Calculated properties

| compound | space group | case | method | volume [Å³ per atom] | lab value |
|---|---|---|---|---|---|
| orthorhombic GeSe | - | - | rev-vdW-DF2 | 23.6 | volume 22.57 Å³/atom (diffraction) |
| SnS₂ | I-42d | - | LDA | 25.2 | - |
| Ti₄PdPt₃Sn₄ | P-43m | - | PET-MAD-S 1.6 (machine-learned potential) | 19.7 | - |
| Mo₃Ru₃Co | R3m | biaxially strained by +1.5% in the (0001) plane | PBEsol | 14.1 | - |
| Rb₂S₃ | Cmc2₁ | - | SevenNet-l3i5+D3(BJ) (machine-learned potential) | 29.4 | volume 30.28 Å³/atom (diffraction) |
| ordered Sn₀.₅Ge₀.₅Se | R-3m | uniaxial strain ε = +2.4% along [11-20] | PBEsol | 24.1 | - |
| AlWN₂ | Imm2 | - | PET-OMat-S (machine-learned potential) | 9.6 | - |
| Hf4Ti4Si5 | Cmmm | +1.5% biaxial strain in the (001) plane | PBE | 18.7 | - |
| Al5GaN6 | P31m | - | PBE | 10.8 | - |
| L12 PtNi₃ | - | - | WC | 11.7 | - |
| LuTaO₄ | P-4m2 | - | MACE-MPA-0+D3(BJ) (machine-learned potential) | 10.9 | LuTaO4 (P2/c): volume 11.92 Å³/atom (diffraction) |
| SrSc2ZrO6 | R32 | - | MACE-MPA-0 (machine-learned potential) | 13.0 | - |
| stannite Cu₂ZnGeSe₄ | I-42m | at a pressure of 4 GPa | r2SCAN | 20.7 | Cu2ZnGeSe4 (I-42m) at ambient pressure: volume 21.73 Å³/atom (diffraction) |
| In3GaP4 | R3m | -2.4% biaxial strain in the (0001) plane | GFN1-xTB (tight binding) | 24.6 | - |
| ordered W₀.₅Mo₀.₅ | Imma | uniaxial strain ε = -1.2% along [010] | PET-MAD-S 1.6 (machine-learned potential) | 15.8 | - |
| cubic PbZrO3 | Pm-3m | at 8 GPa | PBE | 14.0 | PbZrO3 (Pbam) at ambient pressure: volume 14.27 Å³/atom (100 K, diffraction) |